First-principles data

- In3Zn3AsP2Te3 [Cm]: r2SCAN meta-GGA volume per atom 27.6 Å^3/atom
- GaVO4 [I-4]: r2SCAN meta-GGA lowest zone-center optical phonon frequency (negative if imaginary) 85.55 cm⁻¹
- Nb-Pb compound Nb3Pb [Cmcm]: HSE06 hybrid DFT (remark: without LO-TO splitting) highest phonon wavenumber at q = 0 (without LO–TO splitting) 233 cm⁻¹
- Ca-La-Ru-Sn compound CaLaRu2Sn2 [P4mm], (001) in-plane biaxial strain of +3%: mBEEF volume per atom 25.4 Å^3/atom
- BeHgZnTe3 [Imm2]: GAM average electron effective mass 0.06 m_e
- CaTa2O6 (calcium metatantalate) [C2/m]: PET-OMAD-S (machine-learned potential) volume per atom 13.7 Å^3/atom; vs measured: CaTa2O6 (Pnma): volume 12.41 Å³/atom (diffraction)
- LiInS2 (lithium indium disulfide) [R-3m]: r2SCAN meta-GGA (remark: doubtful) hole conductivity effective mass (directional harmonic mean) 0.722 m_e
- La-Y-Pd compound LaYPd2 [Amm2]: HSE06 hybrid DFT (remark: doubtful: it includes the strain energy of another functional's geometry) formation energy per atom -1.00 eV/atom
- Li-Zr-Pd-In compound LiZrPdIn [F-43m]: PET-OMAD-S (machine-learned potential) formation energy per atom -0.58 eV/atom
- HgGa2S2Se2 [C2], +1.5% shear strain between [100] and [010]: r2SCAN meta-GGA (remark: without LO-TO splitting) highest phonon wavenumber at q = 0 (without LO–TO splitting) 347 cm⁻¹
- W-Ru-Al compound WRu5Al4 [P4/mmm]: PET-OMat-S (machine-learned potential) polycrystalline shear modulus in the Voigt-Reuss-Hill approximation 94.23 GPa, polycrystalline Young's modulus (Hill) 245.4 GPa, elastic modulus C11 288.6 GPa, elastic modulus C12 142.4 GPa, elastic modulus C13 176.5 GPa, elastic modulus C33 302.0 GPa
- lanthanum scandium indium nitride LaSc2InN4 [I4/mmm]: r2SCAN meta-GGA (remark: doubtful) hole conductivity effective mass (directional harmonic mean) 0.591 m_e
- Mg2Zn3SSe4 [R3m]: DFT-LDA average electron effective mass 0.12 m_e
- KAuH2 [R-3m]: PET-MAD-S 1.6 (machine-learned potential) (remark: doubtful: it relaxed to a cell whose proportions differ from the given one's by over 8%) lowest zone-center optical phonon frequency (negative if imaginary) 90.43 cm⁻¹
- GeHfN2O [Cm]: DFT-LDA (remark: doubtful: it includes the strain energy of another functional's geometry) formation energy per atom -1.40 eV/atom
- potassium mercury fluoride KHgF [P4/nmm]: DFT (PBEsol) polycrystalline shear modulus in the Voigt-Reuss-Hill approximation 7.64 GPa, polycrystalline Young's modulus (Hill) 20.13 GPa, elastic modulus C11 37.39 GPa, elastic modulus C12 22.09 GPa, elastic modulus C13 11.38 GPa
- Ru-Al compound RuAl3 [P-3m1]: HSE06 hybrid DFT density of states within about 0.2 eV of the Fermi energy 0.384 states/eV per atom
- Y-Co-Zn-Al compound YCoZnAl2 [I4mm]: HSE06 hybrid DFT formation energy per atom -0.28 eV/atom
- hexagonal palladium monotelluride, +2.4% (10-10) biaxial strain, out-of-plane dimension fixed: r2SCAN meta-GGA resistivity ρ at 300 K 36.7 uOhm cm; vs measured: unstrained PdTe (NiAs-type hexagonal, P63/mmc): resistivity 61.7 μΩ cm (single crystal, 300 K, four-probe resistivity)
- Cu4Ge2SeSTe4 [Cm]: PBEsol+D3(BJ) density of states within about 0.4 eV of the Fermi energy 0.307 states/eV per atom
- AlBN2 [Pm], (100) in-plane biaxial strain of +0.75%: r2SCAN+rVV10 volume per atom 9.5 Å^3/atom
- HfZr3Ta4N4 [I4mm]: MACE-MPA-0 (machine-learned potential) lowest zone-center optical phonon frequency (negative if imaginary) 75.74 cm⁻¹
- AuRb5O2Te [P4/mmm]: mBEEF volume per atom 34.9 Å^3/atom
- Ag2Hg2Sc2TeS5 [P1]: DFT (PBEsol) average electron effective mass 0.27 m_e
- Ti-Ir-Al compound Ti2IrAl3 [R-3m]: r2SCAN meta-GGA volume per atom 15.4 Å^3/atom
- ordered Ga0.375Al0.625As0.5P0.5 [R3m]: PET-OMAD-S (machine-learned potential) polycrystalline shear modulus in the Voigt-Reuss-Hill approximation 39.76 GPa, polycrystalline Young's modulus (Hill) 101.1 GPa, elastic modulus C11 135.4 GPa, elastic modulus C12 48.11 GPa, elastic modulus C13 38.45 GPa, elastic modulus C33 143.1 GPa
- Zr2Ru3GeSi3 [Amm2]: r2SCAN meta-GGA density of states within about 0.2 eV of the Fermi energy 0.421 states/eV per atom
- PdAuAgIn [Pmmm]: DFT (PBEsol) (remark: without LO-TO splitting) highest phonon wavenumber at q = 0 (without LO–TO splitting) 171 cm⁻¹
- Cr-Rh-Cu-Ga compound CrRh4CuGa2 [P4/mmm], 10 GPa: PET-OMat-S (machine-learned potential) volume per atom 13.0 Å^3/atom
- CdB2O4 [Cccm]: r2SCAN+D3(BJ) static dielectric constant 9.7
- Li2YO6I [R-3], at 12 GPa: HSE06 hybrid DFT computed energy gap 5.30 eV
- Mn-Fe-Zn compound MnFeZn4 [P4/mmm], +1.6% uniaxial deformation along [100]: PET-OMat-S (machine-learned potential) lowest zone-center optical phonon frequency (negative if imaginary) 72.29 cm⁻¹